PBE0@PBE predicts that a 2D form of rhombohedral bismuth selenide in R-3m, no. 166 (3 layers) has an electron affinity of 4.73 eV.
When bulk Bi2 Ge1 Te4 (R-3m) is measured, the band gap is 0.2 eV. DFT (PBE) gives a 2D form of rhombohedral Bi2 Ge1 Te4 in R-3m, no. 166 (1 layer) a calculated smallest direct gap of 1.174 eV.
HSE06@PBE gives trigonal Mg2 O3 Zn1 in P-3m1, no. 164 a calculated widest gap near the Fermi level of 4.992 eV and a calculated gap between filled and empty levels of 4.992 eV.
DFT (PBEsol) predicts that Cu substituting for Ni (site 4 of 5) in Fe8CoNi7 in P2/m (7.14% Cu) has a lattice constant a of 4.303 Å, a lattice constant b of 4.953 Å, a lattice constant c of 8.218 Å, a mean distance from the doped site to its 12 nearest neighbours of 2.490 Å and a change in volume per atom of 0.382 %.
Experiment gives ZrO2 (phase not stated) an electron affinity of 2.5 eV. DFT (PBE) predicts that the (100) surface of tetragonal zirconia (5.4 Å film) has an electron affinity of 2.13 eV.
DFT (PBEsol) gives the (100) surface of MnP-type nickel germanide (5.3 Å film) a surface energy of 1.88 J/m².
r2SCAN meta-GGA predicts that neutral V_Mo (site 5 of 5) in orthorhombic ordered W0.125Mo0.875N in Pmm2, no. 25 (32-atom cell) has a density of states within about 0.4 eV of the Fermi level of 0.371 states/eV per atom.
HSE06@PBE gives Pb3CdZnSe5 in Cm a calculated band gap of 1.01 eV.